Formula  Symmetry  System  Functional  Remark  Calculated E_g (optical) [eV]  measured
B1 LiCl  -  r²SCAN-relaxed geometry  G0W0 and the Bethe-Salpeter equation, for the lowest exciton, which may be dark or indirect  -  8.61  band gap 9.4 eV
InNaO2  No. 166  r²SCAN-relaxed geometry  r2SCAN with independent particles and HSE06's gap, where absorption reaches 1 per μm  by direct transitions alone, 0.45 eV above the indirect gap  4.05  band gap 3.9 eV (powder)